DFT results

Task: estimate the PET-OMat-S (machine-learned potential) result for La2Y2Mg2AlGa (space group Pma2) (2 + 2 superlattice).
Answer: GH 21.69 GPa, Young's modulus E in the Hill approximation 55.56 GPa, polycrystalline Poisson's ratio ν (Hill average) 0.281, speed of sound (longitudinal, polycrystalline) 3.936 km s⁻¹, vt (polycrystal) 2.173 km s⁻¹ and ΘD (elastic) 239.8 K

Q: What does Stillinger-Weber (force field) give for orthorhombic ZnHg₂TeSe₂ (space group Cmc2₁)?
A: The GH is 21.02 GPa, the Young's modulus E in the Hill approximation is 55.91 GPa, the frequency of the highest optical mode at Γ in the computed cell is 295.7 1/cm, the polycrystalline Poisson's ratio ν (Hill average) is 0.330, the speed of sound (longitudinal, polycrystalline) is 3.345 km s⁻¹ and the vt (polycrystal) is 1.684 km s⁻¹.

Q: What does DFT-r2SCAN give for Cr4AsP (space group P4/nmm) (2 + 2 superlattice) (remark: not the ground state; doubtful)?
A: The GH is 57.82 GPa, the Young's modulus E in the Hill approximation is 141.8 GPa, the orbital moment m_orb of the most strongly magnetic element is -0.006 μB, the polycrystalline Poisson's ratio ν (Hill average) is 0.226, the speed of sound (longitudinal, polycrystalline) is 5.430 km s⁻¹ and the vt (polycrystal) is 3.229 km s⁻¹.

Q: What does MACE-MPA-0 (machine-learned potential) give for tetragonal BaAu₂Al₂ (space group P4/nmm)?
A: The GH is 26.99 GPa, the Young's modulus E in the Hill approximation is 70.54 GPa, the elastic stiffness c11 is 108.4 GPa, the elastic stiffness c12 is 30.13 GPa, the elastic stiffness c13 is 47.89 GPa and the elastic stiffness c33 is 80.41 GPa.

Task: estimate the MACE-MPA-0 (machine-learned potential) result for rhombohedral W₄Cr (space group R-3m).
Answer: GH 138.8 GPa, Young's modulus E in the Hill approximation 366.1 GPa, elastic stiffness c11 514.7 GPa, elastic stiffness c12 240.7 GPa, elastic stiffness c13 249.5 GPa and elastic stiffness c33 523.7 GPa

Task: estimate the PET-MAD-S 1.6 (machine-learned potential) result for rhombohedral Sc₂TaNbN₄ (space group R3m) ((1+1) SL).
Answer: GH 185.5 GPa, Young's modulus E in the Hill approximation 447.7 GPa, elastic stiffness c11 506.5 GPa, elastic stiffness c12 120.4 GPa, elastic stiffness c13 118.0 GPa and elastic stiffness c33 568.6 GPa

Q: What does MACE-MPA-0 (machine-learned potential) give for triclinic FePtCo₂Mn₄Pd₄ (space group P1) ((2+2) SL) (remark: not the ground state)?
A: The GH is 51.98 GPa, the Young's modulus E in the Hill approximation is 137.5 GPa, the frequency of the highest optical mode at Γ in the computed cell is 236.0 1/cm, the polycrystalline Poisson's ratio ν (Hill average) is 0.322, the speed of sound (longitudinal, polycrystalline) is 4.484 km s⁻¹ and the vt (polycrystal) is 2.296 km s⁻¹.

Q: What does MACE-MPA-0 (machine-learned potential) give for orthorhombic La₂ZrTiSiGe (space group P222₁) ((1+1) SL)?
A: The GH is 25.86 GPa, the Young's modulus E in the Hill approximation is 67.31 GPa, the polycrystalline Poisson's ratio ν (Hill average) is 0.301, the speed of sound (longitudinal, polycrystalline) is 3.878 km s⁻¹, the vt (polycrystal) is 2.068 km s⁻¹ and the ΘD (elastic) is 239.5 K.

Task: estimate the PET-OMat-S (machine-learned potential) result for rhombohedral ordered ScTe₀.₅Se₀.₅ (space group R3m).
Answer: GH 39.37 GPa, Young's modulus E in the Hill approximation 99.81 GPa, elastic stiffness c11 111.0 GPa, elastic stiffness c12 35.16 GPa, elastic stiffness c13 58.50 GPa and elastic stiffness c33 127.2 GPa

Task: estimate the PET-OMat-S (machine-learned potential) result for tetragonal MoPd₃ (space group I4/mmm).
Answer: GH 84.89 GPa, Young's modulus E in the Hill approximation 224.1 GPa, elastic stiffness c11 272.4 GPa, elastic stiffness c12 181.3 GPa, elastic stiffness c13 165.0 GPa and elastic stiffness c33 299.5 GPa

Q: What does CHGNet 0.3.0 (machine-learned potential) give for zinc-blende HgSe (space group F-43m)?
A: The GH is 2.14 GPa, the Young's modulus E in the Hill approximation is 6.31 GPa, the elastic stiffness c11 is 45.96 GPa, the elastic stiffness c12 is 44.32 GPa, the elastic stiffness c44 is 3.96 GPa and the polycrystalline Poisson's ratio ν (Hill average) is 0.476.
In experiments on it, the shear modulus is 14.8 GPa (isotropic average of measured elastic constants), the C11 is 62.2 GPa (zinc blende, 292 K, ultrasound), the C12 is 51 GPa (single crystal), the C44 is 22.7 GPa (ultrasonic wave velocities) and the Poisson's ratio is 0.361 (isotropic average of measured elastic constants).

Q: What does SevenNet-l3i5 (machine-learned potential) give for orthorhombic SrRhNiBiSb (space group Pma2) ((2+2) SL)?
A: The GH is 16.63 GPa, the Young's modulus E in the Hill approximation is 46.18 GPa, the polycrystalline Poisson's ratio ν (Hill average) is 0.389, the speed of sound (longitudinal, polycrystalline) is 3.295 km s⁻¹, the vt (polycrystal) is 1.406 km s⁻¹ and the ΘD (elastic) is 166.6 K.

Q: What does PET-OMat-S (machine-learned potential) give for tetragonal Ta₂WTi (space group P4/mmm)?
A: The GH is 39.61 GPa, the Young's modulus E in the Hill approximation is 110.3 GPa, the elastic stiffness c11 is 251.9 GPa, the elastic stiffness c12 is 143.9 GPa, the elastic stiffness c13 is 134.4 GPa and the elastic stiffness c33 is 216.7 GPa.

Task: estimate the PET-OMat-S (machine-learned potential) result for WMoRu2 (space group P4/mmm).
Answer: GH 112.4 GPa, Young's modulus E in the Hill approximation 296.8 GPa, elastic stiffness c11 463.6 GPa, elastic stiffness c12 122.4 GPa, elastic stiffness c13 230.4 GPa and elastic stiffness c33 379.0 GPa

Q: What does SevenNet-0 (machine-learned potential) give for orthorhombic NbNiPt (space group Pmmn) ((2+2) SL)?
A: The GH is 52.12 GPa, the Young's modulus E in the Hill approximation is 144.9 GPa, the polycrystalline Poisson's ratio ν (Hill average) is 0.391, the speed of sound (longitudinal, polycrystalline) is 4.708 km s⁻¹, the vt (polycrystal) is 1.995 km s⁻¹ and the ΘD (elastic) is 274.4 K.

Task: estimate the MACE-MPA-0 (machine-learned potential) result for TaMoCu3Ni3 (space group P3m1) (2 + 2 superlattice).
Answer: GH 61.19 GPa, Young's modulus E in the Hill approximation 164.6 GPa, polycrystalline Poisson's ratio ν (Hill average) 0.345, speed of sound (longitudinal, polycrystalline) 4.958 km s⁻¹, vt (polycrystal) 2.412 km s⁻¹ and ΘD (elastic) 345.8 K

Task: estimate the EAM (force field) result for Co4Pt2Cu3Ni3 (space group Pmc21) (2 + 2 superlattice).
Answer: GH 60.88 GPa, Young's modulus E in the Hill approximation 163.9 GPa, polycrystalline Poisson's ratio ν (Hill average) 0.346, speed of sound (longitudinal, polycrystalline) 4.658 km s⁻¹, vt (polycrystal) 2.262 km s⁻¹ and ΘD (elastic) 334.8 K

Q: What does SevenNet-l3i5 (machine-learned potential) give for trigonal TiCo₂P₂ (space group P-3m1)?
A: The GH is 46.72 GPa, the Young's modulus E in the Hill approximation is 129.4 GPa, the elastic stiffness c11 is 266.1 GPa, the elastic stiffness c12 is 184.9 GPa, the elastic stiffness c13 is 135.6 GPa and the elastic stiffness c33 is 251.0 GPa.

Q: What does SevenNet-l3i5+D3(BJ) (machine-learned potential) give for tetragonal GaVO₄ (space group I-4)?
A: The GH is 10.24 GPa, the Young's modulus E in the Hill approximation is 22.53 GPa, the elastic stiffness c11 is 29.24 GPa, the elastic stiffness c12 is -11.34 GPa, the elastic stiffness c13 is 5.97 GPa and the elastic stiffness c33 is 31.50 GPa.

Q: What does PET-OMAD-S (machine-learned potential) give for tetragonal Al₆BiSbTe₄ (space group P4/mmm) ((1+1) SL)?
A: The GH is 31.73 GPa, the Young's modulus E in the Hill approximation is 80.55 GPa, the polycrystalline Poisson's ratio ν (Hill average) is 0.269, the speed of sound (longitudinal, polycrystalline) is 4.170 km s⁻¹, the vt (polycrystal) is 2.343 km s⁻¹ and the ΘD (elastic) is 269.1 K.

Task: estimate the PET-OMat-S (machine-learned potential) result for hexagonal ZrMnGeC (space group P-6m2).
Answer: GH 78.47 GPa, Young's modulus E in the Hill approximation 199.3 GPa, elastic stiffness c11 245.6 GPa, elastic stiffness c12 102.7 GPa, elastic stiffness c13 101.9 GPa and elastic stiffness c33 203.2 GPa

Q: What does MACE-MPA-0+D3(BJ) (machine-learned potential) give for trigonal Ge₂InGaBi₂Se₂ (space group P3m1) ((1+1) SL)?
A: The GH is 10.06 GPa, the Young's modulus E in the Hill approximation is 27.31 GPa, the elastic stiffness c11 is 56.69 GPa, the elastic stiffness c12 is 28.48 GPa, the elastic stiffness c13 is 28.28 GPa and the elastic stiffness c33 is 29.38 GPa.

Q: What does Stillinger-Weber (force field) give for Hg2SeS (space group P-4m2) (1 + 1 superlattice)?
A: The GH is 21.27 GPa, the Young's modulus E in the Hill approximation is 56.99 GPa, the polycrystalline Poisson's ratio ν (Hill average) is 0.340, the speed of sound (longitudinal, polycrystalline) is 3.311 km s⁻¹, the vt (polycrystal) is 1.631 km s⁻¹ and the ΘD (elastic) is 182.6 K.

Task: estimate the BLYP result for zinc-blende CdSe.
Answer: GH 14.11 GPa, Young's modulus E in the Hill approximation 37.83 GPa, elastic stiffness c44 20.11 GPa, vt (polycrystal) 1.674 km s⁻¹ and ΘD (elastic) 177.1 K
Experimentally, CdSe (F-43m) has a Young's modulus of 53 GPa (film, on GaSb (211)B substrate, nanoindentation). Experimentally, CdSe (P63mc) has a shear modulus of 15.3 GPa, a transverse speed of sound of 1.622 km/s (polycrystal, 295 K, ultrasonic pulse-echo) and a Debye temperature of 181.7 K (at 0 K).

Task: estimate the DFT-PBEsol result for rhombohedral ordered Al₀.₅Ga₀.₅N (space group R3m) ((1+1) SL).
Answer: GH 112.0 GPa, Young's modulus E in the Hill approximation 282.0 GPa, polycrystalline Poisson's ratio ν (Hill average) 0.259, empirical Vickers hardness estimate 16.91 GPa, speed of sound (longitudinal, polycrystalline) 8.526 km s⁻¹ and vt (polycrystal) 4.860 km s⁻¹

Q: What does SevenNet-0 (machine-learned potential) give for triclinic La₂C₂N₄BrCl (space group P-1) ((2+2) SL)?
A: The GH is 27.50 GPa, the Young's modulus E in the Hill approximation is 73.11 GPa, the polycrystalline Poisson's ratio ν (Hill average) is 0.329, the speed of sound (longitudinal, polycrystalline) is 4.799 km s⁻¹, the vt (polycrystal) is 2.422 km s⁻¹ and the ΘD (elastic) is 315.9 K.

Task: estimate the SevenNet-0 (machine-learned potential) result for cubic HfFeAg₄ (space group F-43m).
Answer: GH 28.29 GPa, Young's modulus E in the Hill approximation 79.35 GPa, elastic stiffness c11 169.5 GPa, elastic stiffness c12 118.4 GPa, elastic stiffness c44 30.30 GPa and frequency of the highest optical mode at Γ in the computed cell 339.6 1/cm

Task: estimate the PET-MAD-S 1.6 (machine-learned potential) result for monoclinic CaCuAuSn₂ (space group P2/m) ((1+1) SL).
Answer: GH 20.68 GPa, Young's modulus E in the Hill approximation 56.31 GPa, polycrystalline Poisson's ratio ν (Hill average) 0.362, speed of sound (longitudinal, polycrystalline) 3.496 km s⁻¹, vt (polycrystal) 1.627 km s⁻¹ and ΘD (elastic) 192.2 K

Task: estimate the PET-OMAD-S (machine-learned potential) result for rhombohedral ZrTaC₂ (space group R-3m) ((1+1) SL).
Answer: GH 160.4 GPa, Young's modulus E in the Hill approximation 398.5 GPa, polycrystalline Poisson's ratio ν (Hill average) 0.242, speed of sound (longitudinal, polycrystalline) 6.701 km s⁻¹, vt (polycrystal) 3.910 km s⁻¹ and ΘD (elastic) 568.5 K

Task: estimate the MACE-MPA-0 (machine-learned potential) result for tetragonal Ta₈CuAuGa₂ (space group P422) ((1+1) SL).
Answer: GH 58.30 GPa, Young's modulus E in the Hill approximation 160.2 GPa, polycrystalline Poisson's ratio ν (Hill average) 0.374, speed of sound (longitudinal, polycrystalline) 4.391 km s⁻¹, vt (polycrystal) 1.969 km s⁻¹ and ΘD (elastic) 257.2 K

Task: estimate the PET-OMat-S (machine-learned potential) result for hexagonal HfTi₆In (space group P-6m2).
Answer: GH 21.95 GPa, Young's modulus E in the Hill approximation 61.14 GPa, elastic stiffness c11 125.2 GPa, elastic stiffness c12 88.83 GPa, elastic stiffness c13 70.78 GPa and elastic stiffness c33 142.8 GPa

Q: What does MACE-MPA-0 (machine-learned potential) give for Ti4Cu3Ni3 (space group Cmmm) (1 + 1 superlattice)?
A: The GH is 29.11 GPa, the Young's modulus E in the Hill approximation is 81.40 GPa, the polycrystalline Poisson's ratio ν (Hill average) is 0.398, the speed of sound (longitudinal, polycrystalline) is 5.009 km s⁻¹, the vt (polycrystal) is 2.058 km s⁻¹ and the ΘD (elastic) is 291.3 K.